{"compound": "orthorhombic B2Ir3", "space_group": "Fdd2, orthorhombic", "method": "PBEsol", "incompressibility [GPa]": 304}
{"compound": "tetragonal Ag3O4Sb", "space_group": "P4122, tetragonal", "method": "r²SCAN", "ion-clamped dielectric constant (r²SCAN)": 6.06}
{"compound": "monoclinic LiO2Sb", "space_group": "C2/c, monoclinic", "method": "r2SCAN+D4", "theoretical density [g/cm^3]": 4.38, "energy relative to competing phases [meV/atom]": 51}
{"compound": "4H-CSi", "experimental value": "density = 3.18 g/cm³ (4-layer polytype, ceramic, sintered, mixed 4H/6H, powder with 0.38 wt% O); CSi (phase not stated): cohesive energy = 1227 kJ/mol (0 K)", "method": "r²SCAN", "theoretical density [g/cm^3]": 3.22, "energy relative to competing phases [meV/atom]": -299, "energy of cohesion [eV atom⁻¹]": 6.44}
{"compound": "rhombohedral Au6Ba12Pt(10-11)", "space_group": "R-3, rhombohedral", "method": "r²SCAN", "surface energy per unit area [J/m^2]": 0.39}
{"compound": "HfTi3Ru4", "space_group": "R-3m", "method": "r²SCAN", "average surface energy of the equilibrium crystal shape [J/m^2]": 2.80, "flatness of the Wulff construction": 1, "equilibrium crystal shape (ECS) elongation": 1, "sphericity Ψ of the equilibrium particle shape": 0.97, "E_f of a 5 nm nanoparticle [eV atom⁻¹]": -0.496}
{"compound": "monoclinic Ag3S2Se2Ta", "space_group": "C2, monoclinic", "method": "r2SCAN+rVV10", "calculated E_gap [eV]": 1.16}
{"compound": "alpha-OTi", "method": "r²SCAN", "equilibrium crystal shape (ECS) elongation": 1.03, "flatness of the Wulff construction": 1.01, "percentage area of the main crystallographic form in the equilibrium habit [%]": 26, "average surface energy of the equilibrium crystal shape [J/m^2]": 1.46, "E_f of a 5 nm nanoparticle [eV atom⁻¹]": -2.613}
{"compound": "monoclinic Nb3S2Te4", "space_group": "C2/m, monoclinic", "system": "scheme: MBD-FI, parts: layers", "method": "HSE06+TS (on r2SCAN+rVV10's structures)", "interlayer binding energy at the HSE06+TS level [meV/Å^2]": 35.31}
{"compound": "orthorhombic Bi2MoO6", "space_group": "Aea2, orthorhombic", "system": "Sb substitutional on Bi", "method": "the study of a defect in HSE06 (with r2SCAN's lattice and size correction)", "depth of the defect donor level from the conduction band edge (HSE06 hybrid functional) [eV]": 1.84, "deepest defect level from the nearest band edge (HSE06) [eV]": 1.55}
{"compound": "monoclinic GdO6OsSr2", "space_group": "C2/m, monoclinic", "method": "HSE06", "calculated E_gap [eV]": 2.16}
{"compound": "orthorhombic Ca2Fe2GaLaO8(010)", "space_group": "Pmc21, orthorhombic", "system": "slab: large", "method": "the study of adsorption in HSE06 (starting from r2SCAN's structures)", "energy of adsorption of OH from the Heyd–Scuseria–Ernzerhof (HSE06) functional [eV]": 0.41}
{"compound": "orthorhombic AlK2NaP2", "space_group": "Ibam, orthorhombic", "method": "HSE06", "cell volume per atom [Å^3/atom]": 25.3}
{"compound": "tetragonal Ag5Cu(001)", "space_group": "P4/mmm, tetragonal", "method": "r²SCAN", "surface energy per unit area [J/m^2]": 0.98}
{"compound": "orthorhombic BaGeSe4Zn", "space_group": "Ama2, orthorhombic", "experimental value": "band gap = 2.46 eV (powder)", "method": "HSE06", "calculated E_g (direct) [eV]": 2.54, "calculated band gap including spin-orbit coupling [eV]": 2.28}
{"compound": "triclinic O24Sr8VZr7(001)", "space_group": "P-1, triclinic", "method": "r²SCAN", "surface energy per unit area [J/m^2]": 1.23}
{"compound": "orthorhombic B6Cr5(111)", "space_group": "Cmmm, orthorhombic", "method": "r²SCAN", "surface energy per unit area [J/m^2]": 2.67}
{"compound": "perovskite O3VY", "space_group": "Pnma, orthorhombic", "experimental value": "volume = 11.14 Å³/atom (diffraction)", "method": "r2SCAN+U+rVV10", "cell volume per atom [Å^3/atom]": 11.2}
{"compound": "cubic Ge6Ir7Sc4", "space_group": "Im-3m, cubic", "method": "r²SCAN", "cell volume per atom [Å^3/atom]": 15.9}
{"compound": "orthorhombic BaCuS3Sc", "space_group": "Cmcm, orthorhombic", "method": "r²SCAN", "theoretical density [g/cm^3]": 4.43, "energy relative to competing phases [meV/atom]": -67, "energy of cohesion [eV atom⁻¹]": 5.03}
{"compound": "monoclinic NdO6Sr2Ta", "space_group": "P21/c, monoclinic", "method": "the study of doping limits (r2SCAN, against HSE06's band edges)", "n-type doping limit below the conduction band minimum [eV]": 0.88, "p-type doping limit above the VBM [eV]": 1.75}
{"compound": "beta-Mn-type Al2CMo3", "method": "r2SCAN+rVV10", "theoretical density [g/cm^3]": 7.34, "energy relative to competing phases [meV/atom]": 65, "energy of cohesion [eV atom⁻¹]": 5.74, "density of states at the Fermi level [per eV per atom]": 0.60}
{"compound": "orthorhombic Ge2Zr(010)", "space_group": "Cmcm, orthorhombic", "method": "r²SCAN", "ΔE_ads of undissociated H2 at the r²SCAN level [eV]": -0.09}
{"compound": "orthorhombic RhSc3Si3", "space_group": "Pnma, orthorhombic", "method": "r²SCAN", "theoretical density [g/cm^3]": 4.47, "energy relative to competing phases [meV/atom]": -13, "energy of cohesion [eV atom⁻¹]": 5.52, "density of states at the Fermi level [per eV per atom]": 0.44}